First-principles data

DFT (PBEsol) run on Sc2GaN3, slab cut parallel to the (10-10) plane, approx. thickness: 8 Å, orientation: {211} (parent cubic basis), substitution: Bi for outermost Sc finished: ionisation energy = 4.20 eV
DFT-LDA run on B3P2Sb (P3m1), (11-20) facet, 8.5 Å slab finished: ionisation energy = 4.99 eV
DFT (PBEsol) run on Mo3TeSe5, sheet (remark: doubtful) finished: ionisation energy = 5.42 eV
HSE06 hybrid DFT run on h-BN-type magnesium oxide, (10-10) facet, 15.2 Å slab finished: ionisation energy = 6.38 eV; vs expt.: MgO (Fm-3m): ionisation energy = 9.1 eV (UPS)
DFT (PBEsol) run on boron phosphide (BP) (R-3m), (11-20) facet, 9.7 Å slab finished: ionisation energy = 5.31 eV
HSE06 hybrid DFT run on cuprous oxide (Cu2O) (Pn-3m), (1 1 1) facet, 7.5 Å slab finished: ionisation energy = 5.79 eV; vs expt.: ionisation energy = 5.78 eV ((111) face, 90 K, 6 eV laser photoemission)
DFT (PBEsol) run on ordered Mg0.5Zn0.5O (R-3m), (11-20) facet, 4.5 Å slab finished: ionisation energy = 4.33 eV
DFT (PBE) run on SiGe3 (P3m1), (11-20) surface, 4.0 Å film, hydrogen-capped finished: ionisation energy = 5.46 eV